Simulation summary

Within r²SCAN+rVV10, BaCaCl4 (space group P212121) is found to have a formation energy from the elements of -2.87 eV atom⁻¹.
Lu2YO3F3 (space group P-3m1) was studied in r2SCAN, where its atomic volume equals 12.6 A^3/atom.
Within r²SCAN+rVV10, MoO3 (molybdenum trioxide) (space group P-1) is found to have an atomic volume of 12.8 A^3/atom. As measured, MoO3 (Pnma) has a volume of 12.68 Å³/atom (diffraction).
LiMoO2 (space group Fd-3m) was studied in r²SCAN+U+rVV10, where its atomic volume equals 10.1 A^3/atom.